{"formula": "Cs2HfBr5I", "sg": "I4mm", "case": "-2% uniaxial strain along [110]", "xc": "PBEsol", "lowest optical phonon at the zone centre (negative if imaginary) [cm⁻¹]": 18.69, "mean electronic relative permittivity": 3.681, "long-wavelength refractive index (mean over directions)": 1.919}
{"formula": "Ca4TeSeF4", "sg": "Cmmm", "case": "(001) plane strained biaxially by +3%", "xc": "PET-OMAD-S (machine-learned potential)", "volume [Å³ per atom]": 18.6}
{"formula": "Ta3AlC2 MAX phase", "case": "P = 16 GPa", "xc": "LDA", "calculated band gap [eV]": 0.00}
{"formula": "CoBiS", "sg": "Pmn21", "case": "+2.25% biaxial strain in the (010) plane, other dimensions held", "xc": "PBEsol", "remark": "without LO-TO splitting", "highest zone-center phonon frequency [cm⁻¹]": 309}
{"formula": "SnC5Si2", "sg": "I-4", "xc": "GFN1-xTB (tight binding)", "mean electron effective mass [electron masses]": 0.96}
{"formula": "SrMgPtGe2", "sg": "I-4m2", "case": "+2.25% biaxial strain in (001), no Poisson relaxation", "xc": "HSE12", "lowest optical phonon at the zone centre (negative if imaginary) [cm⁻¹]": 63.71}
{"formula": "Al4N2PSb", "sg": "Pm", "case": "ε_[001] = +1%, uniaxial", "xc": "LDA", "calculated band gap [eV]": 0.00}
{"formula": "CdCu2O3", "sg": "Pmmn", "xc": "HSE06", "formation energy [eV per atom]": -0.60}
{"formula": "Co3PtSi8", "sg": "Pm-3m", "xc": "r2SCAN", "bulk modulus [GPa]": 194}
{"formula": "L12 Mg3In", "sg": "Pm-3m", "xc": "SG4", "density of states within about 0.2 eV of the Fermi level [states/eV per atom]": 0.398, "mean Fermi velocity [10⁵ m/s]": 10.61}
{"formula": "ordered Cd0.75Mg0.25Te", "sg": "P-4m2", "xc": "PBEsol", "elastic constant C33 [GPa]": 50.19, "elastic constant C44 [GPa]": 18.65, "Poisson's ratio (Hill average)": 0.350, "longitudinal speed of sound in a polycrystal [km/s]": 3.306, "transverse speed of sound in a polycrystal [km/s]": 1.589, "elastic Debye temperature [K]": 164.2}
{"formula": "AgPb2Br5", "sg": "C2/c", "case": "at 1 GPa", "xc": "PBEsol0+SOC", "calculated band gap [eV]": 3.01}
{"formula": "orthorhombic HgO", "case": "shear strain of +3.38% between the [100] and [001] directions", "xc": "LDA", "remark": "doubtful: the k-points may have missed a band edge, or a crossing of bands", "calculated band gap [eV]": 1.02, "experiment": "unstrained HgO (Pnma): band gap 2.2 eV (at an unstated temperature)"}
{"formula": "KTaAs2", "sg": "I-42d", "xc": "WC", "mean electron effective mass [electron masses]": 0.71}
{"formula": "ordered ScTe0.5S0.5", "sg": "P63/mmc", "case": "(0001) plane strained biaxially by -3.6%", "xc": "r2SCAN", "resistivity from phonons at 300 K (in the basal plane) [μΩ cm]": 20.01, "resistivity from phonons at 300 K (along c) [μΩ cm]": 33.92, "electron-phonon coupling constant λ": 0.127, "electrons' mean free path at 300 K [nm]": 17.18}
{"formula": "Ba2In2O5", "sg": "P4/mmm", "xc": "SCAN+rVV10", "mean electron effective mass [electron masses]": 0.21}
{"formula": "Al4PN3", "sg": "Pm-3m", "xc": "LDA", "transverse speed of sound in a polycrystal [km/s]": 6.724, "elastic Debye temperature [K]": 1018}
{"formula": "ordered Ba0.8Sr0.2Te", "sg": "I4/mmm", "xc": "r2SCAN", "volume [Å³ per atom]": 42.9}
{"formula": "Na4BaP2", "sg": "R-3m", "xc": "HSE06", "remark": "without LO-TO splitting", "highest zone-center phonon frequency [cm⁻¹]": 248}
{"formula": "CaPdGa2Pb", "sg": "I4mm", "xc": "PBEsol", "remark": "without LO-TO splitting", "highest zone-center phonon frequency [cm⁻¹]": 191}
{"formula": "WTiS2Se2", "sg": "P-6m2", "xc": "r2SCAN+D3(BJ)", "formation energy [eV per atom]": -1.02}
{"formula": "Sc5TiW2Zn4", "sg": "I4mm", "xc": "PET-OMat-S (machine-learned potential)", "volume [Å³ per atom]": 18.4}
{"formula": "ScGa3N3As", "sg": "P3m1", "xc": "PBEsol", "bulk modulus [GPa]": 124}
{"formula": "Ti2WIn", "sg": "P4/mmm", "case": "+3% uniaxial strain along [110]", "xc": "PBEsol", "remark": "without LO-TO splitting", "highest zone-center phonon frequency [cm⁻¹]": 290}
{"formula": "ZrNbSiC", "sg": "P-6m2", "case": "on the lattice of ZrNbAlC", "xc": "r2SCAN", "density of states within about 0.2 eV of the Fermi level [states/eV per atom]": 0.477}
{"formula": "GeSi2", "sg": "Imma", "case": "-0.5% uniaxial strain along [010]", "xc": "LDA", "calculated smallest direct gap [eV]": 0.827}
{"formula": "Ru2Pt", "sg": "Immm", "xc": "HISS", "calculated band gap [eV]": 0.00}
{"formula": "ordered Sn0.125Si0.875", "sg": "P3m1", "case": "(0001) plane strained biaxially by +2.4%", "xc": "GFN1-xTB (tight binding)", "calculated smallest direct gap [eV]": 0.266}
{"formula": "Sc3HfZr2Ni6", "sg": "C2/m", "case": "+2% biaxial strain in (001), no Poisson relaxation", "xc": "PET-MAD-S 1.6 (machine-learned potential)", "lowest optical phonon at the zone centre (negative if imaginary) [cm⁻¹]": -36.78}
{"formula": "VNi", "sg": "Pm-3m", "xc": "PBEsol+SOC", "net magnetic moment [μB per atom]": 0.58}
{"formula": "AgZn2GaO4", "sg": "I-42m", "xc": "r2SCAN", "lattice constant a [Å]": 4.840, "lattice constant c [Å]": 8.589, "density [g/cm³]": 6.146, "mean distance to the nearest neighbour [Å]": 1.942}
{"formula": "BaSr3Ca4Sn4", "sg": "Pm", "xc": "PET-MAD-S 1.6 (machine-learned potential)", "formation energy [eV per atom]": -0.82}